DFT results

MnP-type CoP | PBE+U | lattice constant a 5.053 Å | lattice constant b 3.258 Å | lattice constant c 5.577 Å; vs measured: a = 5.6 Å (oP8, on the paper's own axes)
B2 NiAl (space group Pm-3m) | DFT-LDA | volume 11.4 Å³/atom; vs measured: volume = 11.96 Å³/atom (diffraction)
MgAl2O4 spinel (space group Fd-3m) | HSEsol (remark: the highest polar mode's) | TO phonon at Γ 689 cm⁻¹
orthorhombic BiTaO4 | DFT (PBE) (remark: of the electrons alone, at long wavelengths) | refractive index 2.40 | birefringence 0.0751
LiSrAl3N4 (space group P-1) | AM05 | volume 11.5 Å³/atom
KNbO3 (space group Pm-3m) | vdW-DF-cx | bulk modulus 187 GPa; vs measured: KNbO3 (Amm2): bulk modulus = 142 GPa (high-pressure X-ray diffraction)
Heusler Rh2MnGe (space group Fm-3m) | MS2 | lattice constant a 6.008 Å; vs measured: a = 6.04 Å (L2_1 Heusler, X-ray powder diffraction)
orthorhombic SrPbO3 (space group Pnma) | r²SCAN0 | volume 14.3 Å³/atom; vs measured: volume = 14.54 Å³/atom (diffraction)
Sr2(VO)3(SeO3)5 (space group Pnma) | r²SCAN0 | lattice constant a 16.799 Å | lattice constant b 10.610 Å | lattice constant c 9.020 Å; vs measured: a = 16.921, b = 10.644, c = 9.059 Å (293 K, diffraction, on the paper's own axes)
FeSi-type OsSi | PBE0 | volume 13.3 Å³/atom; vs measured: volume = 13.22 Å³/atom (diffraction)
MnAl2O4 spinel (space group Fd-3m) | AM05 | elastic constant C33 265 GPa | elastic constant C44 91.6 GPa | elastic constant C66 91.6 GPa; vs measured: C44 = 124.9 GPa (single crystal, Brillouin scattering)
wurtz-stannite Cu2CdSiS4 | DFT (PBE) | volume 19.6 Å³/atom; vs measured: volume = 19.24 Å³/atom (diffraction)
Ga4SnS7 (space group Pc), geometry: r2SCAN | B3LYP | calculated band gap 3.60 eV; vs measured: band gap = 3.1 eV (monoclinic)
SnGeS3 (space group P21/c) | DFT (PBE) | volume 28.3 Å³/atom; vs measured: volume = 24.47 Å³/atom (diffraction)
Sr(N3)2 (space group Fddd) | B3LYP | calculated least direct gap 5.30 eV
tetragonal CsPb2Br5 (space group I4/mcm) | PBEsol, Reuss's bound, as under hydrostatic pressure | bulk modulus 13 GPa; vs measured: bulk modulus = 11.5 GPa (tetragonal layered, high-pressure diffraction)
tetragonal TlInTe2 (space group I4/mcm) | optB88-vdW | longitudinal speed of sound 2.43 km/s | transverse speed of sound 1.37 km/s | Debye temperature 140 K; vs measured: Debye temperature = 148 K (TlSe type)
rock salt RbBr | r2SCAN meta-GGA | electronic permittivity 2.41; vs measured: electronic permittivity = 2.33
MgB4 (space group Pnma) | HSE06 hybrid DFT | lattice constant a 5.445 Å | lattice constant b 4.372 Å | lattice constant c 7.420 Å; vs measured: a = 5.464, b = 4.428, c = 7.472 Å (diffraction, on the paper's own axes)
Sm2Mn3Sb4S12 (space group C2/m) | vdW-DF-cx (remark: 4f levels left out) | calculated band gap 0.65 eV; vs measured: optical gap = 1.5 eV
RbBa2P5O15 (space group Pc) | MS2 | lattice constant a 8.719 Å | lattice constant b 7.337 Å | lattice constant c 13.947 Å | cell angle β 128.56 degrees
beta-MnS (space group F-43m) | B3LYP | volume 22.8 Å³/atom; vs measured: volume = 21.95 Å³/atom (diffraction)
C15 CsBi2 | BLYP | longitudinal speed of sound 2.09 km/s | transverse speed of sound 1.00 km/s | Debye temperature 95.2 K; vs measured: Debye temperature = 123 K (single crystal, calorimetric, low-temperature specific heat)
L21 Co2TiSi | r2SCAN meta-GGA | lattice constant a 5.711 Å; vs measured: a = 5.733 Å (L2_1 Heusler, 300 K)
sulvanite-type Cu3NbS4 | r2SCAN meta-GGA | cohesive energy 4.45 eV per atom
α-NaVO3 (space group C2/c) | r²SCANh | calculated band gap 4.59 eV; vs measured: band gap = 3.1 eV (powder, 295 K, diffuse reflectance)
braunite (Mn7SiO12) | DFT (PBEsol) | energy of formation -1.79 eV/atom; vs measured: formation enthalpy = -4260 kJ/mol (braunite, 298.15 K)
Pd(IO3)2 (space group Pbca), on the r2SCAN+rVV10 structure | HSE06 hybrid DFT | calculated band gap 2.85 eV
BaFeF4 (space group Cmc21) | r²SCANh (remark: in its own antiferromagnetic order) | net moment 0.00 μB/atom
InPS4 (space group I-4) | r2SCAN meta-GGA | energy of formation -0.49 eV/atom
orthoferrite YbFeO3 (space group Pnma) | PBE+U | net moment 0.20 μB/atom; vs measured: saturation moment per atom = 0.009 μB (orthoferrite, in a saturating field, weak ferromagnetic moment of canted antiferromagnet)
B4 ZnO | HSEsol | electronic permittivity 3.78; vs measured: electronic permittivity = 3.72 (wurtzite, low temperature)